Q: What does HSE06 give for Mg₂SrF₆ (101̄1) in P3̄1m (13.6 Å thick)?
A: The computed smallest valence-to-conduction band gap at the same k-point is 8.341 eV.

Task: estimate the TASK result for NaCNS in Pnma.
Answer: computed smallest valence-to-conduction band gap at the same k-point 5.692 eV

Task: estimate the sX-LDA result for InRhBr6 in C2.
Answer: computed smallest valence-to-conduction band gap at the same k-point 3.081 eV

Q: What does PBEsol give for a (001)-oriented slab of AgBS₂ (thickness ≈ 9 Å, indices referred to the ordered cell)?
A: The computed smallest valence-to-conduction band gap at the same k-point is 1.738 eV.

Task: estimate the mBEEF result for monoclinic hafnia in P2₁/c.
Answer: computed smallest valence-to-conduction band gap at the same k-point 4.665 eV
In the lab, HfO2 (P21/c) shows a smallest direct gap of 5.61 eV (monoclinic, powder, 300 K, diffuse reflectance).

Task: estimate the HISS result for Au₂SrSiSe₄ (100) in I222 (9.8 Å thick).
Answer: computed smallest valence-to-conduction band gap at the same k-point 2.773 eV

Task: estimate the HSEsol+SOC result for indium(I) selenide (0001) in P6₃/mmc (5.6 Å thick).
Answer: computed smallest valence-to-conduction band gap at the same k-point 1.344 eV

Task: estimate the HISS result for SrLiP (112̄0) in P6̄m2 (6.4 Å thick).
Answer: computed smallest valence-to-conduction band gap at the same k-point 0.835 eV

Q: What does HSE12s give for a sheet of SnGeSSe3 in P21/m (1 layer) (remark: doubtful: differences from other cells or methods may come from unequal k-meshes, smearings or other settings)?
A: The computed smallest valence-to-conduction band gap at the same k-point is 1.114 eV.

Task: estimate the HSE12s result for a (010) film of CaO3 (about 9 Å thick, with S for the outermost O).
Answer: computed smallest valence-to-conduction band gap at the same k-point 4.133 eV

Q: What does rev-vdW-DF2 give for tetragonal bismuth chloride oxide?
A: The computed smallest valence-to-conduction band gap at the same k-point is 2.914 eV.
As measured, it has a smallest direct gap of 3.5 eV (298 K, optical absorption).

Task: estimate the TASK result for strontium arsenide (0001) in P3̄m1 (13.5 Å thick).
Answer: computed smallest valence-to-conduction band gap at the same k-point 2.379 eV

Task: estimate the HSE06+D3 result for Pt₃TeS₄Se in R3.
Answer: computed smallest valence-to-conduction band gap at the same k-point 1.255 eV

Q: What does LDA give for Pb₂K₂AsSb in P3m1?
A: The computed smallest valence-to-conduction band gap at the same k-point is 0.475 eV.

Task: estimate the HSE06 result for ordered Mg₀.₅Cd₀.₅S (010) in Pna2₁ (4.1 Å thick).
Answer: computed smallest valence-to-conduction band gap at the same k-point 4.015 eV

Task: estimate the PBEsol result for barium tin oxide (112̄0) in R3̄ (5.7 Å thick).
Answer: computed smallest valence-to-conduction band gap at the same k-point 2.543 eV
In the lab, bulk BaSnO3 (cubic perovskite, Pm-3m) shows a smallest direct gap of 3.1 eV (single crystal, optical transmission).

Q: What does r²SCAN+rVV10 give for the (101) surface of BaBe2N2 in I4/mcm (7.0 Å film)?
A: The computed smallest valence-to-conduction band gap at the same k-point is 1.801 eV.

Q: What does HSE06 give for a 2D slab of ordered MoSe₀.₅Te₁.₅ in Cm (number of layers: 1)?
A: The computed smallest valence-to-conduction band gap at the same k-point is 1.580 eV and the orientationally averaged effective hole mass (harmonic average) is 0.608 m_0.

Task: estimate the r²SCAN+rVV10 result for a 2D slab of ScTeI in Pmmn (2 layers thick).
Answer: computed smallest valence-to-conduction band gap at the same k-point 1.063 eV

Q: What does HSE06 give for ZnCu₂SiS₃Te in Cm?
A: The computed smallest valence-to-conduction band gap at the same k-point is 1.985 eV.

Task: estimate the HSE06 result for the (10-10) surface of AcOH in R-3m (6.0 Å film).
Answer: computed smallest valence-to-conduction band gap at the same k-point 2.505 eV

Q: What does HSE06 give for barium thioaluminate (100) in P4/nbm (15.3 Å thick)?
A: The computed smallest valence-to-conduction band gap at the same k-point is 4.562 eV.
Experiment gives bulk BaAl2S4 (cubic, Pa-3) a band gap of 4.1 eV.

Task: estimate the HSE06 result for the (010) surface of In4PAs3 in Cm (10.7 Å film).
Answer: computed smallest valence-to-conduction band gap at the same k-point 1.391 eV

Q: What does HISS give for the (101̄1) surface plane of geikielite (magnesium metatitanate) (4.2 Å thick)?
A: The computed smallest valence-to-conduction band gap at the same k-point is 6.028 eV.
In experiments on bulk MgTiO3 (R-3), the band gap is 3.7 eV (298 K).

Task: estimate the HSE06 result for Al₂GaIn₂Sb₅ (100) in I4̄m2 (8.9 Å thick).
Answer: computed smallest valence-to-conduction band gap at the same k-point 1.217 eV

Task: estimate the r2SCAN result for InAg₂ScO₄ (101̄0) in P3̄m1 (5.6 Å thick).
Answer: computed smallest valence-to-conduction band gap at the same k-point 2.087 eV

Q: What does LDA give for the (100) surface of Ag3AsS4 in I-42m (5.6 Å film)?
A: The computed smallest valence-to-conduction band gap at the same k-point is 1.752 eV.

Task: estimate the HSE06 result for the (0001) surface of Sr3CoC3N3 in P63/m (10.7 Å film).
Answer: computed smallest valence-to-conduction band gap at the same k-point 0.983 eV

Q: What does HISS+SOC give for Al₂Cs₂P₂S (110) in C2/m (11.2 Å thick)?
A: The computed smallest valence-to-conduction band gap at the same k-point is 3.037 eV.

Q: What does HSE06 give for InBi₃S₆ (010) in P2₁/m (6.0 Å thick)?
A: The computed smallest valence-to-conduction band gap at the same k-point is 2.052 eV.

Task: estimate the HSE03 result for ordered Sn₀.₅Ge₀.₅O₂ in Pmmm.
Answer: computed smallest valence-to-conduction band gap at the same k-point 2.560 eV

Task: estimate the HSE06 result for Cd₂Cs₂OSe₂ (010) in C2/m (4.3 Å thick).
Answer: computed smallest valence-to-conduction band gap at the same k-point 2.339 eV